DFT results

Cd2Hg2Cl3I5 (space group Pmm2), +2% biaxial strain in the (001) plane by PBE+D3(BJ) => me* 0.24 m0
M-yttrium tantalate (space group C2/c) by MACE-MPA-0 (machine-learned potential) => mean atomic volume 12.7 Å³ per atom [observed: YTaO4 (P2/c): volume = 12.22 Å³/atom (diffraction)]
Sn2ZrTiO6 (space group P4mm) by LAK (remark: doubtful: it includes the strain energy of another functional's geometry) => formation energy -2.62 eV atom⁻¹
PbZnTe₂ (space group R3̄m) by rSCAN (remark: doubtful: it includes the strain energy of another functional's geometry) => formation energy -0.32 eV atom⁻¹
VMoCo₂Si₂ (space group Pmn2₁), +1.5% biaxial strain parallel to (001), zero out-of-plane strain by PBEsol => avg. NN distance rNN 2.340 Å, shortest center-to-vertex distance in the V coordination polyhedron 2.540 Å, maximum distance from V to its first-shell neighbors 3.224 Å
W₂MoO₉ (space group Cmmm), [010] axis strained by +2.4%, remaining dimensions unchanged by PBEsol => energy relative to the unstrained structure 9.292 meV per atom, axial stress under uniaxial loading (tensile positive) 8.530 GPa
HfO₂ (hafnia) (space group Pca2₁), under biaxial strain of +2% in the (001) plane by PBEsol => lattice parameter a 5.309 Å, unit-cell parameter b 5.098 Å, lattice constant c 4.961 Å, density 10.41 g/cc, avg. NN distance rNN 2.067 Å, shortest center-to-vertex distance in the Hf coordination polyhedron 2.043 Å [observed: unstrained HfO2 (phase not stated): density = 10.2 g/cm³]
SnGeS₂ (space group Pmn2₁) by LDA => K0 46 GPa
Y2GaN3 (space group I4/mmm) by GW (G0W0@PBE) => calculated band gap Eg 1.16 eV
rock-salt lanthanum phosphide (space group Fm3̄m), +3.6% [110]/[001] shear strain by PBE+D3 => energy relative to the unstrained structure 3.431 meV per atom, tangential stress 1.117 GPa
MoAl₃ (space group I4/mmm) by SevenNet-l3i5 (machine-learned potential) => mean atomic volume 15.2 Å³ per atom [observed: MoAl3 (Cm): volume = 15.11 Å³/atom (diffraction)]
GaAl₃N₄ (space group P4̄3m), under biaxial strain of -1.6% in the (001) plane by HSE06@PBE => calculated band gap Eg 4.60 eV [observed: Al0.75Ga0.25N (alloy, wurtzite, P63mc): band gap = 5.25 eV (film, 300 K, deep-UV photoluminescence)]
Hf3ZrO8 (space group P2/m) by HSE06@PBE => calculated smallest valence-to-conduction band gap at the same k-point 5.707 eV
HfZr₃Se₈ (space group Cmmm) by PBEsol => formation energy -1.03 eV atom⁻¹
SiS2-type beryllium bromide, uniaxial [001] strain of -3% by PET-MAD-S 1.6+D3(BJ) (machine-learned potential) => mean atomic volume 26.0 Å³ per atom [observed: unstrained BeBr2 (Ibam): volume = 26.77 Å³/atom (diffraction)]
In₆Se₅S, atomically thin sheet, uniaxial strain of +2% parallel to the shortest primitive vector by PBE+D3(BJ) => me* 0.19 m0
wurtzite silicon carbide, pressurized to 10 GPa by B3PW91 => calculated smallest valence-to-conduction band gap at the same k-point 5.672 eV [observed: SiC (3C, F-43m) at ambient pressure: smallest direct gap = 6.0 eV (298 K)]
Ge₂Bi₂Te₅ (space group Cm), under biaxial strain of -2% in the (100) plane by PBE => mean atomic volume 32.7 Å³ per atom
MoReSe4 (space group P-6m2) by LDA => formation energy -0.43 eV atom⁻¹
Mg₂Pb₃Se₅ (space group I4/mmm) by PBE => directional harmonic mean hole mass ⟨1/mh*⟩⁻¹ 0.220 m0
WMoS4, sheet, -0.5% biaxial strain in its plane by PBEsol => ionization potential (IP) 5.88 eV
antifluorite magnesium plumbide by PBE => DOS within ~0.2 eV of EF 0.110 states/eV per atom, mean Fermi velocity ⟨vF⟩ 6.518 10⁵ m/s
Mg2SiO4 (space group Fd-3m), -3% biaxial strain in the (001) plane by PBEsol (remark: doubtful) => directional harmonic mean hole mass ⟨1/mh*⟩⁻¹ 3.746 m0
LiScF4 (space group R-3m) by SevenNet-0 (machine-learned potential) => mean atomic volume 11.5 Å³ per atom